Calculated properties

Crystal & Symmetry & Case & experiment & Functional & Mean atomic volume [A^3/atom] \\
\hline
hexagonal ZrCuSi & P-6m2, No. 187 & - & - & DFT (PBEsol) & 15.5 \\
Cu2SiTe3 & Imm2 & - & - & r2SCAN meta-GGA & 26.0 \\
tetragonal SnSi2Ge3 & I-4m2, No. 119 & under uniaxial strain of -1% in the [001] direction & - & WC & 23.5 \\
cubic tungsten(VI) oxide & - & +1.2% isotropic strain within the (111) plane & unstrained WO3 (P21/c): volume 13.22 Å³/atom (diffraction) & DFT (PBEsol) & 13.9 \\